L10 iron platinum (P4/mmm) / revPBE / m_spin(Fe): 3.05 μ_B / m_spin(Pt): 0.38 μ_B; vs experimental value: ordered moment = 2.8 μB (for Fe, by neutron diffraction, on a bulk sample)
altaite (lead monotelluride) / RPBE / calculated electronic band gap: 0.97 eV; vs experimental value: band gap = 0.31 eV (rock salt, 300 K)
anatase titanium(IV) oxide (I41/amd) / rVV10 / lattice constant a: 3.817 Å / c-axis lattice parameter: 9.681 Å; vs experimental value: a = 3.789, c = 9.537 Å (anatase)
Magnéli phase tetratitanium heptaoxide / HSE06+D3 / calculated electronic band gap: 1.36 eV; vs experimental value: Ti4O7 (phase not stated): optical gap = 0.25 eV (low-temperature phase, approximate, optical absorption onset)